MACE-MPA-0 (machine-learned potential) run on rhombohedral Mn2Ni4InGa intermetallic [R-3m] finished: volume = 13.2 Å³/atom
PBE run on orthorhombic sodium lithium sulfide Na5LiS6 [Amm2] finished: volume = 22.0 Å³/atom
PET-OMAD-S (machine-learned potential) run on rhombohedral B3 N5 Sb2 [R3m] finished: volume = 9.8 Å³/atom
LDA run on WC [R3m] finished: volume = 10.1 Å³/atom; vs experimental value: WC (P-6m2): volume = 10.38 Å³/atom (diffraction)
PBE run on hexagonal LiCd3 intermetallic [P63/mmc] finished: volume = 20.1 Å³/atom
PET-OMAD-S (machine-learned potential) run on orthorhombic cadmium magnesium zinc oxide CdMg2ZnO4 [Amm2], +2.4% biaxial strain in the (001) plane finished: volume = 13.8 Å³/atom
SevenNet-l3i5 (machine-learned potential) run on rhombohedral iron aluminum oxide Fe3AlO6 [R3], -1.6% uniaxial strain along [0001] finished: volume = 9.9 Å³/atom
revPBE run on tetragonal tungsten chromium oxide WCrO6 [P4/mmm] finished: volume = 13.2 Å³/atom
PBEsol run on trigonal barium titanium tin oxide Ba3TiSn2O9 [P-3m1] finished: volume = 13.6 Å³/atom
PET-OMat-S (machine-learned potential) run on FeSi-type RuSi [P213] finished: volume = 13.3 Å³/atom
PBEsol run on orthorhombic tin tungsten oxide SnWO5 [Amm2] finished: volume = 14.0 Å³/atom
r2SCAN run on zinc-blende lithium bromide finished: volume = 24.8 Å³/atom; vs experimental value: LiBr (Fm-3m): volume = 20.81 Å³/atom (diffraction)
PBE+U run on monoclinic lithium chromium vanadium oxide Li2Cr3VO8 [C2/m] finished: volume = 10.5 Å³/atom
LDA run on trigonal tellurium, +1.5% biaxial strain in the (0001) plane finished: volume = 32.0 Å³/atom; vs experimental value: unstrained Te (P3221): volume = 33.77 Å³/atom (diffraction)
r2SCAN+D3(BJ)-ATM run on gamma-InSe [R3m] finished: volume = 29.8 Å³/atom
PBE run on rhombohedral iron nickel silicide FeNiSi4 [R-3m] finished: volume = 13.1 Å³/atom